Simulation summary

Compound & Space group & Case & experiment & Functional & Remark & max. atomic spin moment ms [μB] \\
\hline
AlPS4 & C2/m & neutral point defect P(i), 48-atom cell & - & r2SCAN+rVV10 & doubtful: the result may have an error that comes from the set-up or the analysis & 0.246 \\
Rb2K4SbBi & P-6m2 & Ba substituting for Rb (next to 3 Bi and 6 K), 1 in 6 & - & HSEsol & - & 0.011 \\
AgNiO2 & - & slab cut parallel to the (100) plane, about 10 Å thick (on the ordered crystal's own axes) & - & r²SCAN & - & 0.824 \\
double perovskite Cs2NaSbCl6 & Fm-3m & neutral point defect V(Sb), 40-atom cell & - & PBEsol & - & 0.181 \\
LiMnF4 & P21/c & - & - & r2SCAN+rVV10 & - & 3.415 \\
NiWO4 & P2/c & - & ordered moment 2.25 μB (single crystal, for Ni, single-crystal neutron diffraction) & r2SCAN+rVV10 & not the ground state & 1.689 \\
CsCrSe2 (11-20) surface & R-3m & 5.8 Å film & - & HISS & - & 3.501 \\
NiTa2O6 (001) surface & P42/mnm & 18.0 Å film & - & HSEsol & - & 1.751 \\
MnB2SnO6 & R-3 & - & - & r²SCAN & - & 4.462 \\
Cd4MnS4Se (100) surface & I-4 & 18.3 Å film & - & r²SCAN & - & 4.374 \\
VAlO3 (001) surface & P21/m & 14.0 Å film & - & r²SCAN & not the ground state & 1.688 \\
orthorhombic CuGeO3 & Pmma & - & - & r2SCAN+rVV10 & not the ground state & 0.713 \\
RbFeO6I (11-20) surface & P312 & 10.1 Å film & - & HSE06 & - & 3.394 \\
NpO2 (110) surface & Fm-3m & 9.4 Å film & - & PBEsol & - & 2.615 \\
BaGdO2 & C2/m & - & - & HSE06 & - & 6.869 \\
Ga2GeO5 & Pnnm & point defect W(Ge), 1 in 4 & - & r²SCAN & doubtful: two programs disagree under PBEsol & 0.888 \\
CuInGeO4 & Cc & point defect Cr(Ge), 1 in 4 & - & B3LYP & doubtful: differences from other cells or methods may come from unequal k-meshes, smearings or other settings & 1.655 \\
LaScTl2Se4 & P2/m & neutral point defect La(Tl) (site 1 of 2), 32-atom cell & - & LDA & - & 0.000 \\
Cs4IrSO3 & Cm & - & - & LDA & doubtful: the smearing may have much effect on the result & 0.574 \\
MnV2ZrO6 & R3 & - & - & r²SCAN & - & 4.259 \\
Sr2ScRuO6 & C2/m & - & Sr2ScRuO6 (P21/c): ordered moment 1.97 μB (for Ru, 3 K, neutron powder diffraction) & r²SCAN & not the ground state & 1.766 \\
SrCaZnPAs & Cmc21 & neutral point defect Zn(P), 30-atom cell & - & r2SCAN+D3(BJ)-ATM & doubtful: the result may have an error that comes from the set-up or the analysis & 0.149 \\
LiSrCrF6 & P312 & - & - & LAK & - & 2.841 \\
layered perovskite Rb2NiF4 & - & - & - & r2SCAN+rVV10 & - & 1.723 \\
H2CuSeO5 & P-1 & - & - & SCAN+rVV10 & - & 0.734 \\
Cs2OsCl6 & Fm-3m & - & - & HSE06 & - & 1.557 \\
HfZrV2Se8 & C2/m & 2D sheet, 2 layers & - & HSE12s & - & 1.807 \\
NiVO4 & C2/c & (110) surface, 13.6 Å film & - & HSE06 & - & 1.668 \\
Ca2VO3 & Immm & - & - & PBEsol & - & 2.103 \\
NaSrCuF6 & P312 & - & - & GAM & - & 1.018 \\
NaCaLaF6 & P3 & point defect Hf(La), 1 in 6 & - & r²SCAN & - & 0.182 \\
monoclinic InNbO4 & - & point defect Ag(In), 25% Ag & - & mBJ & - & 0.797 \\